Relaxed structures from a DFT study of Cu on Bi's site in Bi2Te3 (R-3m)

They can include metastable forms and reference structures, such as a clean host or a free molecule. Learned potentials proposed many of the starting structures, and made any amorphous part.

A periodic cell (Bi19CuTe30, charge -4), relaxed in DD-RSH-CAM:
50
Lattice="-10.9873 3.8061 0 -2.1975 6.3435 -10.4599 -2.1975 -8.8809 -10.4599" pbc="T T T"
Bi -13.236 -0.019 -18.948
Bi -8.767 0.086 -18.91
Te -10.986 -1.32 -17.236
Te -6.618 -1.294 -17.158
Te -13.245 2.516 -17.194
Te -8.886 2.454 -17.123
Te -12.992 -2.776 -14.714
Te -8.744 -2.493 -14.29
Te -6.598 1.297 -14.281
Te -4.415 -2.53 -14.217
Te -11.183 1.213 -14.156
Te -13.159 5.07 -14.228
Bi -11.009 -3.81 -12.689
Bi -4.095 -7.017 -12.612
Bi -6.527 3.882 -12.601
Bi -13.231 7.665 -12.603
Bi -6.61 -3.752 -12.484
Bi -8.866 0.047 -12.503
Bi -4.432 -0.002 -12.532
Bi -11.074 3.667 -12.483
Bi -2.626 -4.136 -12.301
Te -11.046 -1.354 -10.56
Te -6.677 -1.219 -10.559
Te -8.793 -5.095 -10.507
Te -2.203 -1.246 -10.468
Te -8.773 2.508 -10.502
Te -4.365 2.539 -10.489
Te -10.929 6.351 -10.483
Te -6.473 6.382 -10.536
Te -4.468 -4.262 -9.87
Bi -2.206 1.082 -8.49
Bi -11.055 1.214 -8.465
Bi -8.723 5.101 -8.535
Bi -2.255 -6.202 -8.389
Bi -8.771 -2.599 -8.42
Bi -6.537 1.177 -8.412
Bi -4.336 5.066 -8.444
Cu -4.413 -2.728 -7.583
Te -4.379 -0.188 -6.78
Te -10.961 3.683 -6.755
Te -8.789 -0.079 -6.709
Te -6.561 3.741 -6.725
Te -2.18 3.771 -6.691
Te -2.163 -3.836 -6.598
Te -2.158 -1.263 -3.873
Te -8.701 2.503 -3.853
Te -6.551 -1.232 -3.82
Te -4.293 2.655 -3.842
Bi -6.507 1.229 -2.089
Te -10.98 3.831 -0.074
